Computed values

Calculations on Zn3Se2Te (space group Pmm2) with r²SCAN yield a lowest optical-branch frequency at the BZ center (negative for an imaginary mode) of 42.30 1/cm.
With HSE12, we obtain for Ba2SnO4 (space group Pbam) (on the lattice of Ba2PtO4) a calculated E_g^dir of 4.729 eV.
With HSE, we obtain for Ti2MoAl2 (space group C2/m) (remark: without LO-TO splitting) a maximum zone-center phonon frequency (no LO-TO splitting) of 363 1/cm.
Calculations on Ta3WCo2 (space group Fmm2) with MS0 yield a near-Fermi-level density of states (DOS, window half-width ≈ 0.2 eV) of 0.813 states/eV per atom.
With GGA-PBEsol, we obtain for Ba3Y4O9 (space group R-3) a lowest optical-branch frequency at the BZ center (negative for an imaginary mode) of -144.2 1/cm, an average high-frequency dielectric constant of 4.293, a directionally averaged long-wavelength refractive index of 2.072 and a birefringence (n_e − n_o) of 0.035.
With rMGGAC, we obtain for YAgS2 (space group P3m1) a conduction-band effective mass of 0.95 m0.
With optPBE-vdW, we obtain for TaPtAl (space group Imma) a heat of formation of -0.64 eV/atom.
With r²SCAN, we obtain for TaNiSi (space group F-43m) (+2% equibiaxial strain in (001)) an electrical resistivity at 300 K of 69.9 μΩ-cm.
With GGA-PBEsol, we obtain for Ta4Mo3 (space group P6/mmm) a near-Fermi-level density of states (DOS, window half-width ≈ 0.2 eV) of 0.917 states/eV per atom, a G_Hill of 62.69 GPa, a Young's modulus E in the Hill approximation of 172.6 GPa, an elastic tensor component C11 of 345.9 GPa, an elastic tensor component C12 of 218.9 GPa and an elastic tensor component C13 of 146.6 GPa.
With SevenNet-l3i5 (machine-learned potential), we obtain for RbLiZnTe2 (space group P3m1) a B_0 of 23 GPa.
With GGA-PBEsol, we obtain for OsSi2 (space group Fm-3m) a near-Fermi-level density of states (DOS, window half-width ≈ 0.2 eV) of 0.649 states/eV per atom and an average v_F of 6.389 10⁵ m/s.
With rigid-ion Morse (force field), we obtain for Zn2SiO4-III (+0.5% equibiaxial strain in (010)) a volume of 12.2 Å³/atom. Measurements on unstrained Zn2SiO4 (R-3) find a volume of 12.52 Å³/atom (diffraction).
With GGA-PBEsol, we obtain for YGaCO (space group P6_3mc) a Debye temperature Θ_D from the average sound velocity of 562.5 K.
With mBEEF, we obtain for ordered In0.5Al0.5Sb (space group P-4m2) (+1% equibiaxial strain in (001)) an E(ε) − E(0) of 1.454 meV per atom and an avg. in-plane stress (+ = tension) of 0.720 GPa.
Calculations on Ag8Al (space group I4/mmm) (+1.5% equibiaxial strain in (110)) with SevenNet-l3i5 (machine-learned potential) (remark: without LO-TO splitting) yield a maximum zone-center phonon frequency (no LO-TO splitting) of 169 1/cm.
Calculations on BaSrLaRuO6 (space group R3) (+3% strain along the [11-20] axis, no transverse cell relaxation) with PBEsol+DMFT (remark: not the ground state) yield a calculated energy band gap of 1.43 eV.
Calculations on Ru2PtAl3 (space group Cmmm) (at 1.5 gigapascals) with r²SCAN yield a volume of 13.4 Å³/atom.
With HSE, we obtain for AuIn2 (space group Fm-3m) (ε_biax = +1% in the (110) plane, all other strains zero) a calculated energy band gap of 0.00 eV. Measurements on unstrained AuIn2 (Fm-3m) find a band gap of 0 eV (a metal, no gap).
Calculations on ZnCd2Se3 (space group P3m1) (-2% strain applied along the [0001] axis) with LDA yield a volume of 25.4 Å³/atom.
With r²SCAN+D3(BJ)-ATM, we obtain for Ag2ZnSiO4 (space group I-42m) (remark: doubtful) a harmonic average of the effective mass of holes over crystal directions of 2.237 m0.
With r²SCAN+D3(BJ)-ATM, we obtain for Rb2TlInO4 (space group P2/m) (ε_biax = +2% in the (010) plane, all other strains zero) a lowest optical-branch frequency at the BZ center (negative for an imaginary mode) of 66.94 1/cm, an average high-frequency dielectric constant of 4.235 and a directionally averaged long-wavelength refractive index of 2.058.
Calculations on VGaCo2 (space group P4/mmm) with r²SCAN yield a ρ of 8.419 g/cc, an avg. NN distance r_NN of 2.481 Å, an a of 4.062 Å, a c lattice constant of 2.852 Å and an average Co-site bond length (8 nearest neighbors) of 2.481 Å.
With SOGGA, we obtain for CuAg (space group P6/mmm) (on the lattice of CuIn) a lowest optical-branch frequency at the BZ center (negative for an imaginary mode) of -44.66 1/cm.
With r²SCAN+D3(BJ)-ATM, we obtain for BaC2 (space group C2/m) a volume of 23.2 Å³/atom.